Task: estimate the PET-MAD-S 1.6 (machine-learned potential) result for orthorhombic MgAg$_2$ (space group Immm, no. 71) (-1.5% axial strain in the [001] direction).
Answer: E$_{strain}$ 0.599 meV atom⁻¹ and uniaxial stress (tension positive) -0.793 GPa

Task: estimate the DFT (PBEsol) result for trigonal ordered In$_{0.5}$Ga$_{0.5}$P (space group P3m1, no. 156) (biaxially strained by -2.25% in the (10$\bar{1}$0) plane).
Answer: mean atomic volume 22.3 Å³ per atom

Q: What does DFT (r2SCAN) give for orthorhombic ordered Mn$_2$In$_{0.5}$Al$_{0.5}$B$_2$ (space group Cmmm, no. 65)?
A: The magnetization M is 1.06 μB/atom.

Task: estimate the mBJ result for Mg6TeSO12 (space group R-3) (remark: doubtful).
Answer: hole effective mass (harmonic mean over directions) 7.274 m_0

Q: What does DFT (PBEsol) give for VMn2Tl (space group Fm-3m) (on the lattice of VMn2Al) (remark: doubtful)?
A: The magnetization M is 0.44 μB/atom.

Task: estimate the EAM (force field) result for trigonal MoNiCu (space group P3m1, no. 156) (remark: without LO-TO splitting).
Answer: top zone-centre optical mode 218 1/cm

Q: What does DFT (PBE) give for rhombohedral Mg$_6$ZnS$_7$ (space group R$\bar{3}$m, no. 166) (biaxially strained by -2.25% in the (0001) plane)?
A: The electron effective mass m* is 0.42 m_0.

Task: estimate the PET-OMAD-S (machine-learned potential) result for tetragonal Cd$_3$SnTe$_4$ (space group P4/mmm, no. 123).
Answer: mean atomic volume 27.9 Å³ per atom

Q: What does DFT (PBEsol) give for rutile MgF2 (space group P42/mnm) (-1.2% biaxial strain in the (001) plane)?
A: The mean atomic volume is 10.7 Å³ per atom.
When unstrained MgF2 (P42/mnm) is measured, the volume is 10.88 Å³/atom (diffraction).

Task: estimate the DFT (PBEsol) result for rhombohedral InCu$_3$O$_2$ (space group R$\bar{3}$m, no. 166).
Answer: DOS near E$_F$ (about ±0.2 eV) 0.076 states/eV per atom

Task: estimate the DFT (PBE) result for tetragonal Sc$_2$FeIr$_5$B$_2$ (space group P4/mbm, no. 127).
Answer: maximum local spin moment 3.130 μB

Task: estimate the SevenNet-l3i5 (machine-learned potential) result for cubic ordered Si$_{0.125}$Ge$_{0.875}$ (space group P$\bar{4}$3m, no. 215) (biaxially strained by -1% in the (001) plane).
Answer: E$_{strain}$ 1.547 meV atom⁻¹ and mean in-plane stress (negative in compression) -1.074 GPa

Task: estimate the DFT (LDA) result for Si2CO6 (space group C2).
Answer: mean atomic volume 10.1 Å³ per atom

Task: estimate the DFT (PBE) result for a 2D sheet of Nb$_3$S$_5$Te.
Answer: DOS near E$_F$ (about ±0.2 eV) 0.920 states/eV per atom

Q: What does DFT (PBEsol) give for trigonal Ge$_2$C (space group P3m1, no. 156)?
A: The DOS near E$_F$ (about ±0.2 eV) is 0.168 states/eV per atom.

Task: estimate the DFT (PBE) result for trigonal Ga$_3$NPAs (space group P3m1, no. 156).
Answer: unit-cell edge length a 3.743 angstrom, lattice parameter c 9.233 angstrom, ρ$_{calc}$ 4.879 g/cm^3, mean NN distance 2.207 angstrom, distance from nitrogen to the closest atom in its first coordination shell 1.974 angstrom and first-shell N bond distance (max.) 2.224 angstrom

Task: estimate the DFT (PBE) result for monoclinic VSiC$_2$ (space group Pm, no. 6) (in the unit cell of HfSiC$_2$).
Answer: DOS near E$_F$ (about ±0.4 eV) 0.326 states/eV per atom

Q: What does DFT (PBE) give for orthorhombic Ni$_2$AlAs (space group Pmn2$_1$, no. 31) (biaxially strained by -0.8% in the (001) plane)?
A: The mean atomic volume is 13.5 Å³ per atom.

Task: estimate the MACE-MPA-0 (machine-learned potential) result for bcc Ta.
Answer: bulk elastic modulus 203 GPa
Experiment gives it a bulk modulus of 196 GPa (single crystal, 298 K, ultrasonic pulse superposition).

Task: estimate the PET-OMAD-S+D3(BJ) (machine-learned potential) result for monoclinic Ga$_7$P$_4$Sb$_3$ (space group Cm, no. 8) (Cm ordering, 48% unlike pairs).
Answer: mean atomic volume 22.6 Å³ per atom

Q: What does DFT (PBEsol) give for tetragonal Na$_2$HgF$_4$ (space group I4/mmm, no. 139) (external pressure of 2 GPa)?
A: The mean atomic volume is 16.9 Å³ per atom.

Q: What does DFT (PBE) give for orthorhombic B$_3$NP$_2$ (space group Imm2, no. 44) (biaxially strained by +1% in the (100) plane)?
A: The electron effective mass m* is 0.38 m_0.

Q: What does r2SCANh give for tetragonal GeSi$_5$ (space group I$\bar{4}$m2, no. 119)?
A: The calculated direct gap E$_g$,dir is 1.245 eV.

Task: estimate the RPBE result for tetragonal BaMnO$_2$S (space group P4/mmm, no. 123).
Answer: calculated band-gap energy 0.00 eV

Q: What does HSE06@PBE give for monoclinic Si$_2$GeO$_6$ (space group C2, no. 5) (under biaxial strain of +2.25% in the (001) plane, other dimensions fixed)?
A: The calculated direct gap E$_g$,dir is 6.585 eV.

Q: What does DFT (PBE) give for B4Sb3P (space group P-43m)?
A: The ρ$_{calc}$ is 5.523 g/cm^3, the mean NN distance is 2.123 angstrom, the unit-cell edge length a is 5.094 angstrom and the average nearest-neighbor distance at the 4-coordinate B site is 2.210 angstrom.

Q: What does GW (G0W0@PBE) give for monoclinic ordered LaCl$_{1.5}$Br$_{1.5}$ (space group Pm, no. 6) (sheared by +5.4% between the [010] and [001] axes) (remark: doubtful)?
A: The calculated direct gap E$_g$,dir is 7.637 eV.

Q: What does SevenNet-l3i5 (machine-learned potential) give for InAlAsBi (space group R3m) (on the lattice of InAlAsSb)?
A: The lowest zone-centre optic mode frequency (negative when imaginary) is 20.57 1/cm.

Q: What does MACE-MPA-0+D3(BJ) (machine-learned potential) give for tetragonal ordered InP$_{0.5}$As$_{0.5}$ (space group P$\bar{4}$m2, no. 115) (remark: without LO-TO splitting)?
A: The top zone-centre optical mode is 301 1/cm.

Task: estimate the DFT (PBE) result for YSc3O6 (space group R3) (+1.6% uniaxial strain along [0001]).
Answer: calculated band-gap energy 4.30 eV

Q: What does rev-vdW-DF2 give for hexagonal SiC (space group P$\bar{6}$m2, no. 187) (-1% axial strain in the [1$\bar{1}$00] direction) (remark: doubtful)?
A: The hole effective mass (harmonic mean over directions) is 0.730 m_0.
When SiC (6H, P63mc) is measured, the hole mass is 1 m_e (p-type, Hall measurements).

Task: estimate the MS2 result for MgH2 (space group Fm-3m).
Answer: mean atomic volume 8.7 Å³ per atom
Experimentally, MgH2 (P42/mnm) has a volume of 10.27 Å³/atom (diffraction).